Computed values

At the r2SCAN+rVV10 level, Sn (Fm-3m) (remark: doubtful) shows an average v_F of 15.73 10⁵ m/s.
At the mBJ level, SnSiO4 (P21/c) shows a calculated band-gap energy of 3.6 eV.
At the PBEsol level, rhombohedral InGaO3 (R32) shows a ΔH_f of -1.8 eV/atom.
At the PBEsol level, tetragonal TaRhCo2 (P4/mmm) (under biaxial strain of +0.75% in the (100) plane) shows a calculated band-gap energy of 0.0 eV.
At the r2SCAN level, orthorhombic RbThCuS3 (Cmcm) shows a ΔH_f of -1.7 eV/atom.
According to r2SCAN+D3(BJ), hexagonal TaMoS2Se2 (P-6m2) (under biaxial strain of +2.4% in the (0001) plane) has a volume per atom of 21 Å^3/atom.
At the PBEsol level, PtS (P42/mmc) (remark: without LO-TO splitting) shows a highest Γ-point phonon frequency of 475 1/cm.
At the PBEsol level, tetragonal NaSr2SiI (P4mm) (shear strain of +2.25% between the [100] and [001] directions) shows a mean nearest-neighbour (NN) spacing of 3.018 Å, a distance from strontium to the closest atom in its first coordination shell of 3.059 Å and a longest Sr–neighbour distance in the first coordination sphere of 3.421 Å.
According to PET-MAD-S 1.6 (machine-learned potential), MoP (P-6m2) has a Voigt–Reuss–Hill shear modulus of 136.8 GPa, an E_Hill of 333.0 GPa, a C11 of 336.0 GPa, a C12 of 82.98 GPa, a C13 of 128.8 GPa and a C33 of 441.0 GPa.
According to PBEsol, trigonal Ni2In3 (P-3m1) has a length of lattice vector a of 4.357 Å, a lattice constant c of 5.273 Å, a D_calc of 8.848 g cm⁻³, a mean nearest-neighbour (NN) spacing of 2.613 Å, a distance from nickel to the closest atom in its first coordination shell of 2.610 Å and a longest Ni–neighbour distance in the first coordination sphere of 2.922 Å. In experiments on Ni2In3 (P-3m1), a = 4.39 Å (experimental value quoted from a crystallographic compilation).
At the PBEsol level, trigonal Ga5AlN6 (P3m1) (+0.5% uniaxial deformation along [11-20]) shows an effective mass of electrons of 0.19 m_e.
At the optB88-vdW level, rhombohedral CSi11 (R3) (remark: doubtful: it includes the strain energy of another functional's geometry) shows a ΔH_f of 0.1 eV/atom.
At the PBE level, trigonal CoZnTe2 (P3m1) (under biaxial strain of -0.75% in the (11-20) plane) shows an average v_F of 3.118 10⁵ m/s, a maximum local spin moment of 1.681 μ_B, a strain energy per atom of 0.834 meV per atom and a direction-averaged in-plane stress σ_ip (positive for tension) of -0.565 GPa.
According to PBE, tetragonal VMoN2 (P4/mmm) (9 GPa) (remark: doubtful) has an average v_F of 3.990 10⁵ m/s and a maximum local spin moment of 0.399 μ_B.
At the GLLB-SC level, Mg2Zn2S3Se (Amm2) shows a calculated direct gap E_g,dir of 3.785 eV.
At the PBEsol level, rhombohedral CdBe4S5 (R3m) shows an orientationally averaged effective hole mass (harmonic average) of 0.717 m_e.
At the LDA level, tetragonal SnIn2S2Te2 (I-4m2) (at the lattice parameters of SnBi2S2Te2) shows a calculated band-gap energy of 0.0 eV.
At the PBEsol level, orthorhombic Cu3In5Sn3Sb (Amm2) shows a near-Fermi-level density of states (DOS, window half-width ≈ 0.4 eV) of 0.407 states/eV per atom.
According to PET-OMat-S (machine-learned potential), monoclinic Hf3Se4Te2 (C2/m) (1.5 GPa) has a volume per atom of 27 Å^3/atom.
At the HSE06+D3(BJ) level, LaBiAl2O6 (I-42m) (at 1.5 GPa) shows a calculated band-gap energy of 3.7 eV.
At the PET-MAD-S 1.6 (machine-learned potential) level, tetragonal YSc2AlN4 (I4/mmm) (-2.4% uniaxial deformation along [001]) shows a strain energy per atom of 9.129 meV per atom and a uniaxial stress σ (positive in tension) of -10.82 GPa.
According to PBEsol, monoclinic TaNb2CN2 (C2/m) (8 GPa) has a near-Fermi-level density of states (DOS, window half-width ≈ 0.4 eV) of 0.403 states/eV per atom.
At the r2SCAN level, cubic HgHF (F-43m) shows a volume per atom of 13 Å^3/atom.
According to LDA, trigonal ordered Cd0.5Zn0.5Te (P3m1) has an effective mass of electrons of 0.07 m_e.
According to BLYP, an ultrathin sheet of As2SeS2 has an electron affinity of 3.4 eV.
According to PBEsol, tetragonal Hf3NbO8 (I-42m) (-0.5% uniaxial deformation along [001]) (remark: doubtful: the average over energy may be far from the value at the Fermi level itself, and can even change the other way) has a near-Fermi-level density of states (DOS, window half-width ≈ 0.4 eV) of 0.339 states/eV per atom.
According to GFN1-xTB (tight binding), InGa3N3Sb (P3m1) (-1.6% biaxial strain in the (0001) plane) has a strain energy per atom of 4.649 meV per atom and a direction-averaged in-plane stress σ_ip (positive for tension) of -3.381 GPa.
At the MEAM (force field) level, δ-TiN (+1.5% (001) biaxial strain, out-of-plane dimension fixed) shows a lowest zone-center optical phonon frequency (negative if imaginary) of 437.3 1/cm.
According to PBE, cubic LiBaLuTeO6 (F-43m) (remark: doubtful) has an orientationally averaged effective hole mass (harmonic average) of 1.071 m_e.
According to PBEsol, β-GaN has a volume per atom of 11 Å^3/atom. In the lab, GaN (P63mc) shows a volume of 11.52 Å³/atom (diffraction).
At the r2SCAN level, rhombohedral Pb4PtO6 (R-3c) shows an effective mass of electrons of 0.40 m_e.
At the PBEsol level, tetragonal ordered Hf0.5Zr0.5O2 (P-4m2) (under biaxial strain of +1% in the (001) plane) shows a strain energy per atom of 3.715 meV per atom and a direction-averaged in-plane stress σ_ip (positive for tension) of 5.732 GPa.